DFT results

TASK run on monoclinic C8H4P2 in No. 14 finished: calculated direct band gap = 2.549 eV
PBEsol run on trigonal Ir7RhNi2 in No. 156, uniaxial ε_[0001] = +3%, ε⊥ = 0 finished: calculated band gap = 0.00 eV
HISS run on WCr2PtC in P4/mmm, +1% biaxial strain in the (001) plane finished: density of electronic states g(E) within roughly 0.4 eV on either side of the Fermi level = 0.311 states/eV per atom, spin polarization ratio near the Fermi energy = 17.62 %, largest atomic spin magnetic moment = 2.644 μB
MN12-L run on ScHfGa4 in F-43m finished: reflectivity at 589 nm = 61.42 %, real part of the complex refractive index at 589 nm = 4.661, extinction coefficient k at 589 nm = 4.035, real part of the complex refractive index at 193 nm = 0.947, extinction coefficient k at 193 nm = 2.714
r²SCAN run on hexagonal Pt2Si in No. 194 finished: formation energy = -0.44 eV atom⁻¹ [lab value: Pt2Si (I4/mmm): formation enthalpy -190 kJ/mol, or -0.64 eV/atom (298.15 K, calorimetry)]
rev-vdW-DF2 run on triclinic NbSeTe in No. 1 finished: average volume per atom = 24.1 Å3/atom
MACE-MPA-0 (machine-learned potential) run on tetragonal MnCoTiSi2 in No. 119 finished: bulk modulus B0 = 168 GPa
LDA run on monoclinic H6InGaN2F6 in No. 8, +1% biaxial strain parallel to (001) finished: calculated direct band gap = 4.685 eV
LDA run on monoclinic Ni8As2P in No. 12, +1.6% biaxial strain parallel to (001) finished: density of electronic states g(E) within roughly 0.4 eV on either side of the Fermi level = 0.583 states/eV per atom
PBEsol+DMFT run on post-perovskite Fe2O3 in No. 63, -1.2% biaxial strain parallel to (010) finished: long-time d-shell moment in the paramagnet (maximum over sites) = 4.736 μB, maximum instantaneous local moment of a d shell = 4.760 μB
PBEsol+DMFT run on tetragonal NbO2 in No. 141 finished: long-time d-shell moment in the paramagnet (maximum over sites) = 0.038 μB, maximum instantaneous local moment of a d shell = 1.463 μB, quasiparticle mass renormalization = 1.104
sX-LDA run on trigonal H2Zn2O3 in No. 164 finished: calculated band gap = 3.92 eV